Computed values

Ge2 Ho1 Na1 Te4 (space group Pm, #6) by r2SCAN+rVV10 -> shear modulus 19 GPa, Young's modulus 49 GPa
K1 Na1 P2 (space group P212121, #19) by r2SCAN meta-GGA -> shear modulus 12 GPa, Young's modulus 31 GPa
C2 N4 Th1 (space group R-3, #148) by r2SCAN meta-GGA -> shear modulus 7 GPa, Young's modulus 20 GPa
Nb12N13 (space group C2/m) by r2SCAN meta-GGA -> shear modulus 202 GPa, Young's modulus 499 GPa
KGaGe (space group P4/nmm) by r2SCAN+rVV10 -> shear modulus 17 GPa, Young's modulus 42 GPa
LiGdGe30Te24Se8 (space group P1) by r2SCAN+rVV10 -> shear modulus 26 GPa, Young's modulus 63 GPa
Nb2MoCN2 (space group Amm2) by r2SCAN meta-GGA -> shear modulus 231 GPa, Young's modulus 565 GPa
CaPdAs (space group Pnma) by r2SCAN+rVV10 -> shear modulus 42 GPa, Young's modulus 109 GPa
TiNb3Al8 (space group I4/mmm) by r2SCAN meta-GGA -> shear modulus 101 GPa, Young's modulus 242 GPa
As1 B3 O6 (space group C2, #5) by r2SCAN+rVV10 -> shear modulus 42 GPa, Young's modulus 103 GPa
Ag1 Al2 Ni1 (space group Fm-3m, #225) by r2SCAN meta-GGA -> shear modulus 46 GPa, Young's modulus 125 GPa
Y3ScO6 (space group R3) by r2SCAN meta-GGA -> shear modulus 70 GPa, Young's modulus 183 GPa
Ni5 O12 Ta3 (space group R3c, #161) by r2SCAN meta-GGA -> shear modulus 63 GPa, Young's modulus 170 GPa
Nb1 Se1 Te1 (space group P-3m1, #164) by r2SCAN+rVV10 -> shear modulus 21 GPa, Young's modulus 54 GPa
N2 Ti3 (space group C2/m, #12) by r2SCAN meta-GGA -> shear modulus 106 GPa, Young's modulus 273 GPa
B1 C1 Ta1 V1 (space group Cmcm, #63) by DFT (PBEsol) -> shear modulus 203 GPa, Young's modulus 500 GPa
LiCoSi2O6 (space group C2/c) by r2SCAN meta-GGA -> shear modulus 90 GPa, Young's modulus 226 GPa
orthorhombic BaF2 (space group Pnma, #62) by r2SCAN meta-GGA -> shear modulus 21 GPa, Young's modulus 56 GPa; vs observed: BaF2 (Fm-3m): shear modulus = 25.5 GPa (298 K, ultrasonic pulse superposition), Young's modulus = 66.8 GPa (298 K, Hill average of single-crystal elastic constants)
C1 Mo1 N3 Si2 (space group Pnma, #62) by r2SCAN meta-GGA -> shear modulus 72 GPa, Young's modulus 175 GPa
Ca1 Cu4 O5 (space group Pmmn, #59) by r2SCAN+U+rVV10 -> shear modulus 44 GPa, Young's modulus 114 GPa
Th2Ni2In (space group Cmmm) by r2SCAN meta-GGA -> shear modulus 34 GPa, Young's modulus 91 GPa
As1 In1 Mg1 Te1 (space group Pca21, #29) by r2SCAN+rVV10 -> shear modulus 19 GPa, Young's modulus 49 GPa
TaNb2Ge6 (space group C222) by r2SCAN meta-GGA -> shear modulus 117 GPa, Young's modulus 282 GPa
pyrochlore Y2Mn2O7 by r2SCAN+U -> shear modulus 121 GPa, Young's modulus 304 GPa
Na1 S2 Tb1 (space group Fd-3m, #227) by r2SCAN meta-GGA -> shear modulus 35 GPa, Young's modulus 86 GPa
As2 Tc1 (space group Im-3m, #229) by r2SCAN+rVV10 -> shear modulus 103 GPa, Young's modulus 256 GPa
Hf3Ti3C2N3 (space group Cm) by r2SCAN meta-GGA -> shear modulus 155 GPa, Young's modulus 379 GPa
Ge1 In2 N4 Zn1 (space group P-4, #81) by r2SCAN meta-GGA -> shear modulus 72 GPa, Young's modulus 188 GPa
K4 Mo14 N21 (space group R3, #146) by r2SCAN meta-GGA -> shear modulus 59 GPa, Young's modulus 155 GPa
H2 O8 Pb4 S1 (space group P-1, #2) by r2SCAN+rVV10 -> shear modulus 10 GPa, Young's modulus 28 GPa
Ga4 Li3 Se8 (space group P-4, #81) by r2SCAN+rVV10 -> shear modulus 9 GPa, Young's modulus 25 GPa
Ni2 O7 Tb2 (space group Fd-3m, #227) by r2SCAN meta-GGA -> shear modulus 114 GPa, Young's modulus 289 GPa